DFT results

PET-OMAD gives rhombohedral NbCaN2 (R-3m) a (∂P/∂T)_V at 300 K (MLIP) of 4.77 MPa/K.

r²SCAN gives CsZnSb2 (P21/c) a density ρ of 4.82 g/cc, an E_hull (compound itself excluded from the hull) of 26 meV atom⁻¹ and a cohesive energy E_c of 2.18 eV per atom.

r²SCAN predicts that trigonal AuLaSiH (P3m1) has a line resistivity at 8 nm linewidth and 300 K (square cross-section, r2SCAN) of 37.2 μΩ-cm.

r2SCAN, for the best-conducting or the mean polarisation predicts that orthorhombic GaNiY (Pnma) has a lowest plasmon energy for the most conductive or the average polarisation of 14.06 eV.

r2SCAN+rVV10 gives rhombohedral YBF (R-3m) a plasma energy (minimum over polarisation directions) of 1.32 eV, a solar-weighted absorptance of a planar surface of 70 %, a localized surface plasmon resonance quality factor −ε_1/ε_2 at 633 nm of 0.00, a reflectivity at 633 nm of 24 %, a luminous transmittance in daylight (10 nm film) of 58 % and a variation of reflectance R with polarisation at 633 nm of 6 points.

a learned potential, harmonic, on a structure that the potential relaxed and DFT didn't predicts that rhombohedral ZnMg3Te (R3m) has a wavenumber of the lowest-lying q = 0 optical phonon computed with an ML potential (negative for an unstable mode) of 17 cm⁻¹, a highest Γ-point phonon frequency without LO-TO splitting (machine-learning potential) of 282 cm⁻¹, a MLIP-predicted frequency of the softest cell-doubling mode (negative for an unstable mode) of -16 cm⁻¹, a most negative phonon frequency (MLIP, 0 if no imaginary modes) of -16 cm⁻¹ and a highest phonon wavenumber calculated with a machine-learning force field of 294 cm⁻¹.

r2SCAN+rVV10 gives orthorhombic CaTlBr2Cl (Amm2) a net magnetic moment μ of 0.00 μB/atom.

r²SCAN gives NaBaH3 (Pm-3m) a net magnetic moment μ of 0.00 μB/atom.

r2SCAN+rVV10, from the optical spectrum gives rhombohedral Ta3KS6 (R32) an intraband plasma frequency of 2.53 eV.

GGA-PBEsol gives Nd4Ti3O12 (R-3) an E_f of -3.37 eV per atom.

HSE predicts that orthorhombic Zn2CuLi3Te3Se (Cmc21) has a calculated minimum direct energy gap of 1.78 eV, a calculated E_g^SOC of 1.63 eV, a density ρ of 4.84 g/cc and an E_hull (compound itself excluded from the hull) of 109 meV atom⁻¹.

the Bethe-Salpeter equation (on r2SCAN's bands) predicts that tetragonal MgK2Cl4 (I4/mmm) has an E_b^BSE (lowest singlet exciton) of 1.119 eV, a first bright exciton energy above S_1 of 0.000 meV, a total oscillator strength density of the lowest-lying bright exciton of 5.81 per nm³, a lowest bright exciton oscillator strength for optimally polarised light of 8.7 per nm³ and an exciton singlet–triplet splitting of 182.1 meV.

r2SCAN+rVV10 predicts that Na2TlInBr4 (Amm2) has a net magnetic moment μ of 0.00 μB/atom.

r²SCAN predicts that KInTe2 (I4/mcm) has a calculated bandgap of 1.36 eV.

PBEsol, quasi-harmonic to first order predicts that BaCa (Pm-3m) has a direction-averaged linear CTE at 300 K from PBEsol of 20.3 10⁻⁶/K, a mode-averaged Grüneisen parameter at 300 K calculated with the PBEsol functional of 0.87 and an α_V B_T (300 K, PBEsol) of 0.75 MPa/K.

HSE gives rhombohedral Bi2SeS2 (R-3m) a calculated bandgap of 1.41 eV.

r²SCAN predicts that tetragonal UBaO2F4 (I-4) has an E_f of -3.62 eV per atom.

r2SCAN+rVV10 gives Rb2HgBr2F2 (I4/mmm) a maximum n⁷p²/(ρv) for Brillouin scattering of 170 10⁻⁹ m² s/kg, a dn_avg/dP of 21.15 10⁻³ per GPa, a max. stress optical coefficient (SOC) of 17.71 per TPa and a highest AO figure of merit for longitudinal acoustic waves of 22.1 10⁻¹⁵ s³/kg.

r²SCAN predicts that tetragonal SnMg4CsSb2 (P4/mmm) (wavelength: 633, thickness: 10) has a plasma energy (minimum over polarisation directions) of 1.15 eV, a reflectivity at 633 nm of 20 %, a localized surface plasmon resonance quality factor −ε_1/ε_2 at 633 nm of 0.00, a lightness in CIE L*a*b* colour space of 57, a CIE a* of 1 and a b* component in CIE L*a*b* color space of -18.

r²SCAN gives tetragonal Cu2LiAs2 (I4/mmm) a net magnetic moment μ of 0.00 μB/atom.

HSE gives Hg2As3Br (C2/c) a calculated bandgap of 1.46 eV.

r2SCAN+rVV10 gives orthorhombic ZnSeO4 (Pnma) a cell volume per atom of 12.2 Å³/atom.

r2SCAN+D3 gives rhombohedral H3F6N (R3) a density ρ of 1.94 g/cc and an E_hull (compound itself excluded from the hull) of 49 meV atom⁻¹.

r²SCAN gives cubic AuAc (Pm-3m) a net magnetic moment μ of 0.00 μB/atom.

GGA-PBEsol predicts that tetragonal CuPd2Li (P4/mmm) has an E_f of -0.28 eV per atom.

r2SCAN+D4 gives La2O2(SO4) (I-42m) a cell volume per atom of 14.8 Å³/atom.

r²SCAN predicts that MgTi2CN2 (Immm) has a rigidity modulus of 181.9 GPa and an E of 432 GPa.

GGA-PBEsol gives B2 AlNi (Pm-3m) an electrical resistivity of a square nanowire 8 nm wide at 300 K of 15.2 μΩ-cm.

r²SCAN predicts that hexagonal Pa5Si3 (P63/mcm) has a density ρ of 11.21 g/cc, an E_hull (compound itself excluded from the hull) of 90 meV atom⁻¹, a cohesive energy E_c of 6.11 eV per atom and a DOS at the Fermi level of 1.29 per eV per atom.

HSE gives delafossite CuLaO2 (R-3m) (remark: without LO-TO splitting) a highest optical phonon frequency at Γ of 642 cm⁻¹. Experimentally, it has a highest zone-centre phonon of 652 cm⁻¹ (3-layer polytype, powder, Raman).

LDA predicts that Zr2BI2 (P-3m1) has a cell volume per atom of 22.7 Å³/atom.

anisotropic Eliashberg theory in PBEsol gives hexagonal GaCu2Ba (P63/mmc) a superconducting transition temperature from anisotropic Eliashberg theory of 1.8 K.